Computed values

Within DD-r2SCANH with spin-orbit coupling, orthorhombic perovskite LaScO$_{3}$ (structure relaxed at the r²SCAN level) is found to have a theoretical least direct gap of 6.64 eV. When it is measured, the band gap is 6.0 eV (onset of optical conductivity).